When Al1 Ga3 N6 Sc2 (space group P3m1) is calculated with MACE-MPA-0 (machine-learned potential), the volume is 10 Å³ per atom.
When Al10 Cr1 W1 (space group P312) is calculated with PBE, the volume is 15 Å³ per atom.
When Cd1 Li2 Pb1 (space group Fm-3m) is calculated with PBE, the volume is 20 Å³ per atom. Experimentally, Cd1 Li2 Pb1 (Fm-3m) has a volume of 18.71 Å³/atom (diffraction).
We ran PET-OMAD-S (machine-learned potential) on Al2 B2 N3 P1 (space group Amm2) and found that its volume is 10 Å³ per atom.
When Hf1 O4 Zr1 (space group P-4m2) is calculated with MS2, the volume is 11 Å³ per atom.
We ran r2SCAN on Ge5C7 (space group Cm) (at 6 GPa) and found that its volume is 12 Å³ per atom.
We ran LDA on Fe1 Se1 (space group P4/nmm) (remark: doubtful) and found that its volume is 17 Å³ per atom. Experimentally, it has a volume of 19.68 Å³/atom (293 K, diffraction).
We ran SevenNet-l3i5 (machine-learned potential) on Ge7 Sn1 (space group P3m1) (biaxially strained by +3% in the (0001) plane) and found that its volume is 26 Å³ per atom.
When α-CaAlF$_{5}$ is calculated with SevenNet-0 (machine-learned potential), the volume is 14 Å³ per atom. Experiment gives CaAlF5 (C2/c) a volume of 13.09 Å³/atom (diffraction).
When NiAl (space group P63/mmc) is calculated with PBEsol, the volume is 12 Å³ per atom. When NiAl (Pm-3m) is measured, the volume is 11.96 Å³/atom (diffraction).
When Nb1 Si8 Ta2 Ti1 (space group C222) (biaxially strained by -1.2% in the (010) plane) is calculated with PET-OMat-S (machine-learned potential), the volume is 14 Å³ per atom.
When C1 Mo2 N3 Ta2 (space group P4/mmm) (at 8 gigapascals) is calculated with r2SCAN, the volume is 10 Å³ per atom.
When Au1 Li3 Se2 (space group Cmme) is calculated with PET-OMat-S (machine-learned potential), the volume is 26 Å³ per atom.
We ran PBEsol on Al2 Mg1 O6 Zr1 (space group Pmma) (Pmma ordering, 33% unlike pairs) and found that its volume is 9 Å³ per atom.
When InBAsSb (space group R3m) is calculated with PBEsol, the volume is 21 Å³ per atom.
When Ge1 Si2 Sn1 (space group P3m1) (at 2 gigapascals) is calculated with GFN1-xTB (tight binding), the volume is 24 Å³ per atom.